crystal & symmetry & case & theory & remark & result & measured \\
\hline
AlIn5As6 & Cm & - & revPBE+D3(BJ) & doubtful: the gap is so narrow that the bands may be crossed or inverted & calculated band-gap energy 0.12 eV & - \\
ordered Cd0.75Zn0.25Se & P3m1 & - & PET-OMat-S (machine-learned potential) & - & lowest zone-centre optic mode frequency (negative when imaginary) 30.65 cm⁻¹ & - \\
MgTiO3 & Pm-3m & - & DFT (PBE) & doubtful & directional harmonic mean hole mass ⟨1/m_h*⟩⁻¹ 1.437 m₀ & - \\
TaRuPb2O6 & P4/mmm & +1% strain applied along the [001] axis & DFT (PBEsol) & - & V/N 12.8 Å³/atom & - \\
SnCs2BrClI4 & I4mm & biaxial ε_∥ = -1.5%, (001) plane & HSE03 & - & calculated minimum vertical band gap 0.967 eV & - \\
PbSiC2 & P3m1 & - & HSE06@PBE & - & calculated band-gap energy 1.15 eV & - \\
Al2ZnS4 & Fd-3m & - & revPBE & - & V/N 18.7 Å³/atom & volume 17.88 Å³/atom (diffraction) \\
HfSn3O8 & I-42m & at 2.5 GPa & PET-MAD-S 1.6 (machine-learned potential) & - & V/N 11.2 Å³/atom & - \\
ordered Sn0.5Ge0.25Si0.25 & R3m & - & MACE-MPA-0 (machine-learned potential) & - & V/N 28.3 Å³/atom & - \\
ordered W0.75Mo0.25Se1.5Te0.5 & Pmm2 & - & rSCAN & - & directional harmonic mean hole mass ⟨1/m_h*⟩⁻¹ 0.916 m₀ & - \\
AlP & Pa-3 & - & HSE06 hybrid DFT & - & calculated band-gap energy 1.79 eV & AlP (zincblende, F-43m): band gap 2.41 eV (298 K, indirect) \\
Ga5PSb4 & P4/mmm & - & r2SCAN meta-GGA & doubtful & density of states within about 0.2 eV of the Fermi energy 0.447 states/eV per atom & - \\
ordered CoNiSi0.5Ge1.5 & Pm & - & DFT (PBEsol) & - & E_f -0.41 eV atom⁻¹ & - \\
ZnO & - & +0.5% strain applied along the [0001] axis & DFT (PBE) & - & V/N 12.4 Å³/atom & unstrained ZnO (P63mc): volume 11.90 Å³/atom (293 K, diffraction) \\
NiCdInZn & P4mm & - & MACE-MPA-0 (machine-learned potential) & - & shear modulus (VRH average) 12.70 GPa; Young's modulus (Voigt–Reuss–Hill average) 36.07 GPa; C11 77.07 GPa; C12 74.68 GPa; C13 70.79 GPa; C33 98.79 GPa & - \\
ScZr2C3 & I4/mmm & - & DFT-LDA & - & calculated band-gap energy 0.00 eV & - \\
ordered Hf0.5Zr0.5SiO4 & I-4m2 & - & MACE-MPA-0 (machine-learned potential) & - & E_f -3.32 eV atom⁻¹ & - \\
Hf3TiO8 & Pmmm & - & HSE06 hybrid DFT & doubtful: it includes the strain energy of another functional's geometry & relative energy E_rel (reference: Immm ordering) 12.67 meV/atom & - \\
rock-salt CdTe & Fm-3m & +0.5% biaxial strain in the (001) plane & DFT (PBE) & - & calculated band-gap energy 0.00 eV & unstrained CdTe (F-43m): band gap 1.49 eV (300 K) \\
ordered Li0.5Na0.5O & P4/mmm & - & revPBE & - & density of states within about 0.2 eV of the Fermi energy 2.050 states/eV per atom; ⟨v_F⟩ 1.168 10⁵ m/s & - \\
Na2HCl & R-3m & biaxial ε_∥ = -1%, (10-10) plane & DFT (PBE) & without LO-TO splitting & top zone-centre optical mode 661 cm⁻¹ & - \\
Sr3IrCrO6 & R-3c & - & PBE+U & - & cell length a 9.622 Å; c lattice constant 11.37 Å & - \\
B13C2 & R-3m & biaxial ε_∥ = -0.75%, (10-10) plane & r2SCAN meta-GGA & - & V/N 7.3 Å³/atom & - \\
In3Cu & P63/mmc & - & optB88-vdW & - & density of states within about 0.2 eV of the Fermi energy 0.373 states/eV per atom & - \\